DFT results

Q: What does RPBE give for ZnPb4Se4S4 [R3m, rhombohedral]?
A: The formation enthalpy is -0.2 eV per atom.

Q: What does PBEsol give for KFeZr2O6 [Amm2, orthorhombic] (remark: not the ground state; doubtful)?
A: The CBM effective mass is 4.36 mₑ.

Q: What does r2SCAN give for ZrSiC2 [P3m1, trigonal] (-0.8% (0001) biaxial strain)?
A: The CBM effective mass is 0.73 mₑ.

Experimentally, GeO2 (rutile, P42/mnm) has a band gap of 4.68 eV (10 K, optical absorption).
Q: What does HSE06@PBE give for GeO2 [C2, monoclinic]?
A: The theoretical smallest valence-to-conduction band gap at the same k-point is 5.386 eV.

Q: What does LDA give for In2GaAs3 [P3m1, trigonal] (P3m1 configuration, 17% heteroatomic pairs)?
A: The formation enthalpy is -0.2 eV per atom.

Task: estimate the HSE06 result for HfTiS4 [P2/m] (+2.25% shear strain between [010] and [001]).
Answer: theoretical smallest valence-to-conduction band gap at the same k-point 1.022 eV

Task: estimate the r²SCAN+D4 result for Li5BiO [F-43m, cubic] (at a pressure of 4 GPa).
Answer: CBM effective mass 0.11 mₑ

As measured, unstrained HfO2 (monoclinic, P21/c) has a smallest direct gap of 5.61 eV (powder, 300 K, diffuse reflectance).
Task: estimate the r²SCAN+rVV10 result for baddeleyite-type HfO2 (+2.4% (001) biaxial strain).
Answer: theoretical smallest valence-to-conduction band gap at the same k-point 4.549 eV